Simulation summary

Compound	Symmetry	Method	Result	experimental value
VTa2NbC4	P4/mmm	SevenNet-l3i5 (machine-learned potential)	elastic stiffness c44 108.1 GPa; Voigt-Reuss-Hill Poisson ratio ν_VRH 0.298; polycrystalline longitudinal sound velocity 7.196 km/s; transverse sound velocity vt of the polycrystalline aggregate 3.858 km/s; θD from the mean sound velocity 578.5 K	-
GaIn2Se2Te	P3m1	rVV10	elastic stiffness c44 9.58 GPa; Voigt-Reuss-Hill Poisson ratio ν_VRH 0.281	-
BaCd5	P6/mmm	DFT (PBEsol)	elastic stiffness c44 25.37 GPa; direction-averaged ωp 5.048 eV; intraband plasma energy for polarisation parallel to the basal plane 4.715 eV; unscreened plasma frequency along c 5.655 eV; mean ρ0 × λ over crystal directions 15.76 10⁻¹⁶ Ω m²; in-plane ρ0 × λ (⊥ c) 17.52 10⁻¹⁶ Ω m²	-
PtSeO4	I-4	MACE-MPA-0 (machine-learned potential)	elastic stiffness c44 15.02 GPa; Voigt-Reuss-Hill Poisson ratio ν_VRH 0.246; polycrystalline longitudinal sound velocity 3.484 km/s; transverse sound velocity vt of the polycrystalline aggregate 2.021 km/s; θD from the mean sound velocity 271.1 K	-
LiMgRh2	Fm-3m	optB86b-vdW	elastic stiffness c44 60.66 GPa; Voigt-Reuss-Hill Poisson ratio ν_VRH 0.372	-
AuBiCaSr	F-43m	r2SCAN meta-GGA	elastic stiffness c44 13.44 GPa; Voigt-Reuss-Hill Poisson ratio ν_VRH 0.292; polycrystalline longitudinal sound velocity 3.035 km/s; transverse sound velocity vt of the polycrystalline aggregate 1.644 km/s; θD from the mean sound velocity 176.8 K	-
Ca2MgNSb	P4/mmm	DFT (PBEsol)	elastic stiffness c44 66.58 GPa; Voigt-Reuss-Hill Poisson ratio ν_VRH 0.176; polycrystalline longitudinal sound velocity 5.993 km/s; transverse sound velocity vt of the polycrystalline aggregate 3.759 km/s; θD from the mean sound velocity 452.4 K	-
AsIn3PSb	P3m1	DFT (PBEsol)	elastic stiffness c44 21.32 GPa; Voigt-Reuss-Hill Poisson ratio ν_VRH 0.307; calculated Vickers hardness (empirical relation) 3.515 GPa; polycrystalline longitudinal sound velocity 3.936 km/s; transverse sound velocity vt of the polycrystalline aggregate 2.076 km/s; θD from the mean sound velocity 224.1 K	-
H2As2ZrO6	P-3	SevenNet-0+D3(BJ) (machine-learned potential)	elastic stiffness c44 16.01 GPa; highest zone-center phonon frequency of the computed cell 2185 1/cm; Voigt-Reuss-Hill Poisson ratio ν_VRH -0.080	-
CuInY2	Fm-3m	DFT-LDA	elastic stiffness c44 38.77 GPa; Voigt-Reuss-Hill Poisson ratio ν_VRH 0.329; polycrystalline longitudinal sound velocity 4.200 km/s; transverse sound velocity vt of the polycrystalline aggregate 2.120 km/s; θD from the mean sound velocity 251.2 K	-
AsCdInTe	R3m	DFT (PBEsol)	elastic stiffness c44 16.13 GPa; Voigt-Reuss-Hill Poisson ratio ν_VRH 0.324; polycrystalline longitudinal sound velocity 3.551 km/s; transverse sound velocity vt of the polycrystalline aggregate 1.813 km/s; θD from the mean sound velocity 192.3 K	-
MoNb2Ti	Fm-3m	DFT-LDA	elastic stiffness c44 24.27 GPa; Voigt-Reuss-Hill Poisson ratio ν_VRH 0.410; polycrystalline longitudinal sound velocity 5.368 km/s; transverse sound velocity vt of the polycrystalline aggregate 2.101 km/s; θD from the mean sound velocity 280.7 K	MoNb2Ti (alloy, Im-3m): Debye temperature = 322 K (calorimetric, T^3 term of low-temperature heat capacity)